Simulation summary

Within GFN1-xTB (tight binding), SnSi4C5 (R3m) (+1.6% uniaxial strain along [0001], other dimensions held) is found to have a calculated band gap of 1.74 eV.
AlPO4 (P2_1) (-1.5% biaxial strain in the (010) plane) was studied in PBE+D4, where its calculated band gap equals 5.48 eV. In experiments on unstrained AlPO4 (phase not stated), the optical gap is 8.1 eV.
Within PBE+D3(BJ), Al4TeSeS2 (P3m1) is found to have a mean atomic volume of 24.3 Å^3/atom.
Within DFT (PBE), Mg3ZnTe4 (Pm-3m) is found to have a crystal density of 5.166 g/cm³, a mean distance to the closest neighbouring atom of 2.965 Å, a unit-cell edge length a of 5.930 Å and a mean distance between the tellurium site and the 6 closest atoms of 2.965 Å.
Within MEAM (force field), rock-salt TiN (Fm-3m) (+2.25% biaxial strain in the (001) plane, other dimensions held) is found to have a lowest ω_opt(Γ) (< 0 if imaginary) of 403.4 cm-1.
TlFeInO3 (Pnma) was studied in r2SCAN meta-GGA, where its maximum atom-resolved spin moment equals 4.040 μB.
Mo3ReS4Se4 (P-6m2) was studied in PBE+D3(BJ), where its mean atomic volume equals 18.5 Å^3/atom.
K4ZnSb2 (C222_1) was studied in HSE06@PBE, where its calculated band gap equals 1.52 eV.
BiSbSe3 (R3m) was studied in SevenNet-l3i5+D3(BJ) (machine-learned potential), where its VRH shear modulus G equals 17.72 GPa, its VRH-averaged elastic modulus E equals 46.13 GPa, its single-crystal elastic constant C11 equals 73.67 GPa, its single-crystal elastic constant C12 equals 30.27 GPa, its single-crystal elastic constant C13 equals 28.52 GPa and its single-crystal elastic constant C33 equals 41.78 GPa.
WNi2Al (Fm-3m) (at 12 GPa) was studied in DFT (PBE), where its mean atomic volume equals 12.3 Å^3/atom.
Within r2SCAN+rVV10, In5P2As3 (R3m) is found to have a calculated band gap of 0.15 eV. In the lab, In5P2As3 (alloy, F-43m) shows a band gap of 0.79 eV (film, 77 K, photoluminescence).
Within DFT (PBE), WO3 (Pm-3m) (+2% biaxial strain in the (110) plane) is found to have an energy difference ΔE with respect to the unstrained lattice of 13.56 meV/atom and a mean biaxial stress (tension positive) of 7.996 GPa.
W2TeO9 (P4/mmm) was studied in PET-OMAD-S (machine-learned potential), where its mean atomic volume equals 14.2 Å^3/atom.
SmPd2Ga2 (I4/mmm) was studied in DFT-LDA, where its density of states N(E) averaged over approximately E_F ± 0.2 eV equals 2.421 states/eV per atom, its spin polarization ratio near the Fermi energy equals 78.49 % and its maximum atom-resolved spin moment equals 5.458 μB.
Ti4GeSi7 (C2) was studied in DFT (PBEsol) (remark: doubtful: the average over energy may be far from the value at the Fermi level itself, and can even change the other way), where its density of states N(E) averaged over approximately E_F ± 0.4 eV equals 0.361 states/eV per atom.
Within PET-MAD-S 1.6 (machine-learned potential), WC-type NbN (-3% biaxial strain in the (0001) plane) is found to have a mean atomic volume of 10.4 Å^3/atom. As measured, unstrained NbN (P-6m2) has a volume of 10.44 Å³/atom (diffraction).
alpha-GeSe (-1% biaxial strain in the (100) plane) was studied in rev-vdW-DF2, where its energy difference ΔE with respect to the unstrained lattice equals 1.620 meV/atom and its mean biaxial stress (tension positive) equals -1.041 GPa.
Mg3ZnN (Pm-3m) was studied in BLYP (remark: without LO-TO splitting), where its highest-frequency Γ mode without LO–TO splitting equals 486 cm-1.
SnGeO4 (P2/c) (+2% biaxial strain in the (001) plane, other dimensions held) was studied in DFT (PBE) (remark: doubtful), where its hole effective mass (harmonic mean over directions) equals 3.876 mₑ and its energy difference ΔE with respect to the unstrained lattice equals 10.32 meV/atom.
A two-dimensional structure of MoTe2 was studied in r2SCAN meta-GGA, where its electron affinity equals 3.94 eV.
Pr2NiSi2 (C2/m) was studied in DFT (PBE), where its mean atomic volume equals 21.3 Å^3/atom.
γ-SnF2 (+4.5% uniaxial strain along [001]) was studied in HSE06@PBE, where its calculated E_g^dir equals 4.801 eV.
Within rSCAN, FeSi-type CoSi is found to have a mean atomic volume of 10.6 Å^3/atom.
Within HSE06@PBE, AgMg2GaS4 (Pmn2_1) is found to have a calculated band gap of 3.42 eV.